With PET-OMat-S+D3(BJ) (machine-learned potential), we obtain for AsBiCa₂OSr₂ (I4mm, No. 107) a volume of 26 Å³/atom.
Calculations on O₃SiZn ilmenite with DFT-PBEsol yield a volume of 9 Å³/atom. Experimentally, O3SiZn (C2/c) has a volume of 11.05 Å³/atom (diffraction).
With MACE-MPA-0+D3(BJ) (machine-learned potential), we obtain for the magnesium tin oxide MgSnO₂ (I4mm, No. 107) a volume of 17 Å³/atom.
Calculations on rutile-type O₂W (at 1.5 gigapascals) with DFT-PBEsol yield a volume of 11 Å³/atom. Experimentally, O2W (P21/c) at ambient pressure has a volume of 11.09 Å³/atom (diffraction).
Calculations on the Ru-Ni-Al compound RuNiAl₂ (P4/mmm, No. 123) with DFT-PBEsol yield a volume of 12 Å³/atom.
With DFT-PBEsol, we obtain for C₂InSiZr₄ (P6̄m2, No. 187) a volume of 17 Å³/atom.
With DFT-r2SCAN, we obtain for the strontium titanium cobalt oxide Sr₄TiCoO₈ (Cmmm, No. 65) a volume of 13 Å³/atom.
With SevenNet-l3i5 (machine-learned potential), we obtain for the Nb-Pt-Al compound Nb₂PtAl₃ (P6₃/mmc, No. 194) a volume of 16 Å³/atom.
Calculations on the Au-Cu-Bi compound Au₂CuBi (P4/mmm, No. 123) with PET-MAD-S 1.6 (machine-learned potential) yield a volume of 19 Å³/atom.
Calculations on the Ta-Pd-Ga compound TaPd₉Ga₂ (P4/mmm, No. 123) with PET-OMat-S (machine-learned potential) yield a volume of 15 Å³/atom.
Calculations on C₁₈H₈N₄Te₂ (C2/m, No. 12) ((001)-plane biaxial strain: +2%) with r2SCAN+D3(BJ) yield a volume of 11 Å³/atom.
With PET-OMat-S+D3(BJ) (machine-learned potential), we obtain for C7H7ClO4 (P-1) (+1.5% biaxial strain in the (010) plane) a volume of 10 Å³/atom. Experiment gives unstrained C7H7ClO4 (P-1) a volume of 10.36 Å³/atom (120 K, diffraction).
With DFT-r2SCAN, we obtain for double perovskite Ca₃O₆W ((100)-plane biaxial strain: +1.5%) a volume of 13 Å³/atom. As measured, unstrained Ca3O6W (P21/c) has a volume of 12.91 Å³/atom (diffraction).
With rVV10, we obtain for C₆Cl₂N₂S₄ (P2₁/c, No. 14) (at 2 gigapascals) a volume of 15 Å³/atom. In experiments on C6Cl2N2S4 (P21/c) at ambient pressure, the volume is 16.90 Å³/atom (293 K, diffraction).
With DFT-r2SCAN, we obtain for Ge₇Si₂Sn₃ (Cm, No. 8) a volume of 25 Å³/atom.
Calculations on the Ta-Co-Ru-Al compound Ta₃Co₇RuAl (P3m1, No. 156) with PET-OMat-S (machine-learned potential) yield a volume of 13 Å³/atom.
Calculations on the iron nickel boride Fe₂NiB₃ (R32, No. 155) with DFT-r2SCAN (remark: doubtful: a missing or small moment may come from starting with too little spin, or none) yield a volume of 8 Å³/atom.
Calculations on Bi₂IS₄Y (C2/m, No. 12) with DFT-PBEsol yield a volume of 25 Å³/atom.
Calculations on the hafnium iron silicide Hf₂FeSi (Cmcm, No. 63) with MACE-MPA-0 (machine-learned potential) yield a volume of 16 Å³/atom.
With r2SCAN+D4, we obtain for the Ag-Zn compound Ag₇Zn₃ (C2/m, No. 12) a volume of 16 Å³/atom.
Calculations on WNi4Pd2Zn (P-4m2) with DFT-r2SCAN yield a volume of 12 Å³/atom.
With DFT-PBEsol, we obtain for the Mo-Ir-Ag-Pt compound Mo₂IrAg₂Pt₃ (Pmm2, No. 25) a volume of 15 Å³/atom.
Calculations on the Pb-Bi compound Pb₇Bi₂ (P3̄1m, No. 162) ((0001)-plane biaxial strain: -0.8%) with r2SCAN+SOC yield a volume of 31 Å³/atom.
With MACE-MPA-0 (machine-learned potential), we obtain for MoAu8 (I4/mmm) (remark: doubtful: it relaxed to a cell whose proportions differ from the given one's by over 8%) a volume of 18 Å³/atom.
Calculations on the yttrium scandium antimonide Y₅ScSb₆ (C2/m, No. 12) ((001)-plane biaxial strain: -1.5%) with DFT-PBEsol yield a volume of 28 Å³/atom.
Calculations on the bismuth gallium tungsten oxide BiGaWO₆ (P312, No. 149) with DFT-PBEsol yield a volume of 13 Å³/atom.
With PET-OMat-S (machine-learned potential), we obtain for the Co-Ga-Al compound Co₅GaAl₄ (P4/mmm, No. 123) a volume of 12 Å³/atom.
Calculations on BaAu (Pnma) with SevenNet-l3i5 (machine-learned potential) yield a volume of 35 Å³/atom. Measurements on BaAu (Pnma) find a volume of 32.83 Å³/atom (diffraction).
Calculations on wurtzite ZnSe (P63mc) with DFT-PBEsol yield a volume of 22 Å³/atom. When ZnSe (P63mc) is measured, the volume is 22.39 Å³/atom (diffraction).
Calculations on GeMo₃Si₅ (C2, No. 5) with HSE12 yield a volume of 13 Å³/atom.
With SevenNet-l3i5 (machine-learned potential), we obtain for MnFe3Pd3Ni (Pmm2) (+2.4% biaxial strain in the (001) plane) a volume of 14 Å³/atom.
Calculations on N₃OZr₄ (Cmmm, No. 65) with DFT-r2SCAN yield a volume of 12 Å³/atom.